Computed values

When NaTl2Cl3 (I4/mmm) is calculated with DD-r2SCANH with spin-orbit coupling, the minimum direct energy gap less the fundamental gap with the dielectric-dependent hybrid DD-r²SCANH is 0.00 eV.
When AlKCs2As2 (Ibam, #72) (gap: HSE06, wavelength: 589, thickness: 500) is calculated with an independent-particle absorption spectrum (r2SCAN+rVV10, shifted to HSE06's gap), the theoretical offset of the absorption edge above Eg is 0.41 eV, the difference in optical absorption threshold between polarizations is 0.15 eV, the linear absorption coefficient at a wavelength of 589 nm is 3.38 per μm, the photovoltaic efficiency limit for an absorber thickness of 500 nm is 17.7 %, the optical constant n at 589 nm is 3.05 and the refractive-index anisotropy at 589 nm is 0.103.
When Cr3AlLi4O8 (P2/m, #10) is calculated with r2SCAN+U, the volume is 9 Å³ per atom.
When Ba4SbI5 (Immm) is calculated with r2SCAN+rVV10, the formation energy per atom is -1.9 eV atom⁻¹.
When Sn3PbTe4 (Pm-3m, #221) is calculated with r2SCAN+rVV10, the theoretical density is 6.88 g/cm3, the energy above the convex hull of competing phases is 5 meV/atom and the cohesive energy is 3.27 eV atom⁻¹.
We ran r²SCAN on CaKI3 (Cmcm, #63) and found that its formation energy per atom is -1.8 eV atom⁻¹.
When Sn2AlCa2Li (P2_1/m, #11) (spin-paired calculation) is calculated with GGA-PBE, the formation energy per atom is -0.5 eV atom⁻¹.
We ran PBEsol+DMFT at 600 K with a fixed double counting on Al4GaCo2 (Cmcm, #63) (double counting: fixed, kelvin: 600) and found that its relative DMFT spectral weight of the magnetic ions at the poorer gap edge (taken as 0 for no gap or a gap set by a wide band) is 0.0 %.
When Nb3SiTe6 (Pc, #7) is calculated with r2SCAN+rVV10 (remark: the magnetic order is undecided), the magnetic moment is 0.0 μB per atom.
We ran r²SCAN on SiO2 (F-43m, #216) and found that its volume is 24 Å³ per atom. When SiO2 (P3221) is measured, the volume is 12.56 Å³/atom (diffraction).
When Bi2LuO4Cl (P4/mmm, #123) is calculated with r2SCAN+rVV10, the volume is 16 Å³ per atom. When Bi2LuO4Cl (P4/mmm) is measured, the volume is 16.18 Å³/atom (diffraction).
We ran r2SCAN+U on FeBaRaTeO6 (C2/m, #12) and found that its theoretical energy band gap is 1.8 eV.
We ran r2SCAN+D4 on Ge3TeSe2 (R3m, #160) and found that its magnetic moment is 0.0 μB per atom.
When Ta3NaO8 (Ibam, #72) is calculated with r²SCAN, the magnetic moment is 0.0 μB per atom.
When Tl2SbF5 (Cm, #8) is calculated with PBE0, the magnetic moment is 0.0 μB per atom.
We ran G0W0@r2SCAN on CsBr2 (I4/mmm, #139) and found that its theoretical minimum direct gap minus fundamental gap from G0W0, excluding exciton binding is 0.05 eV.